Simulation summary

Q: What does GGA-PBEsol give for Ga₄AlP₃As₂ in Imm2?
A: The reciprocal of the direction-averaged inverse hole effective mass is 0.298 m0, the Voigt–Reuss–Hill shear modulus is 47.59 GPa, the Hill Young's modulus EH is 118.8 GPa, the Poisson's ratio νH in the Hill approximation is 0.249 and the Vickers hardness (empirical model) is 7.186 GPa.

Task: estimate the GGA-PBEsol result for AgAl₂Se₄ in P4̄2m.
Answer: formation energy per atom -0.56 eV atom⁻¹

Task: estimate the vdW-DF2 result for Au6Sn2Bi3Sb in Amm2 (-0.8% uniaxial strain along [001]).
Answer: DOS near EF (about ±0.4 eV) 0.438 states/eV per atom

Task: estimate the PBEsol+SOC result for NpAlGa in P6/mmm.
Answer: calculated Eg 0.00 eV

Q: What does HSE06 hybrid DFT give for Ca₂IrZnC in P4/mmm (at 20 GPa)?
A: The calculated Eg is 0.00 eV.

Q: What does HSE06 hybrid DFT give for FeSbSe in P2₁/c (under biaxial strain of +2.4% in the (001) plane)?
A: The calculated Eg is 1.17 eV.

Task: estimate the mBEEF result for SnGeO4 in Cmmm (+1.2% biaxial strain in the (100) plane).
Answer: V/N 10.9 Å³/atom

Task: estimate the r2SCAN+D3(BJ)-ATM result for C₁₂H₈O₄S₄ in C222₁ (under biaxial strain of +1.2% in the (001) plane).
Answer: CBM effective mass 1.93 m0

Task: estimate the DD-PBE0 result for Mg2ZnBN3 in P63/mmc.
Answer: calculated Eg 2.42 eV

Task: estimate the r2SCAN+D3(BJ) result for HfTi₂S₂Se₄ in P3m1 (in the HfZr₂S₂Se₄ lattice).
Answer: average distance from each atom to its closest neighbor 2.570 angstrom and ⟨dNN⟩ (Ti site, 6-fold coordination) 2.572 angstrom

Q: What does DFT-LDA give for In₂Au₂Sn₃ in I4/mmm (remark: doubtful: it includes the strain energy of another functional's geometry)?
A: The formation energy per atom is -0.03 eV atom⁻¹.

Task: estimate the vdW-DF-cx result for KGaPbS₄ in I4̄ (in the KGaSnS₄ lattice).
Answer: CBM effective mass 0.68 m0

Task: estimate the MACE-MPA-0 (machine-learned potential) result for RbZn₄P₃ in R3̄m.
Answer: V/N 21.4 Å³/atom
When RbZn4P3 (P4/mmm) is measured, the volume is 20.74 Å³/atom (200 K, diffraction).

Q: What does evGW@r2SCAN give for Hf₂ZrSnS₈ in P1 (at 0.5 GPa)?
A: The calculated minimum vertical band gap is 1.949 eV.

Task: estimate the r2SCAN meta-GGA result for Ca2TiSnO6 in Fm-3m.
Answer: V/N 12.2 Å³/atom

Task: estimate the GGA-PBEsol result for Nb5CuAl4 in P4/mmm (+0.8% biaxial strain in the (110) plane).
Answer: DOS near EF (about ±0.2 eV) 0.585 states/eV per atom, energy difference ΔE with respect to the unstrained lattice 0.172 meV atom⁻¹ and mean in-plane normal stress in the tension-positive convention 0.403 GPa